First-principles data

According to GAM, GaN (under biaxial strain of +3% in the (10-10) plane) has a mean atomic volume of 13 A^3/atom. In the lab, unstrained GaN (P63mc) shows a volume of 11.52 Å³/atom (diffraction). At the HSE06 hybrid DFT level, Pd3Cu5 [Cmmm] shows a calculated Eg of 0.0 eV. According to TM, GaAl4P5 [I-4] (remark: doubtful) has an electron effective mass m* of 0.33 m0. According to r2SCAN meta-GGA, Ra3Sr3S2O4 [P-1] has a mh* (harmonic average over directions) of 0.998 m0 and a highest Γ-point phonon frequency of the simulation cell of 368.9 cm^-1.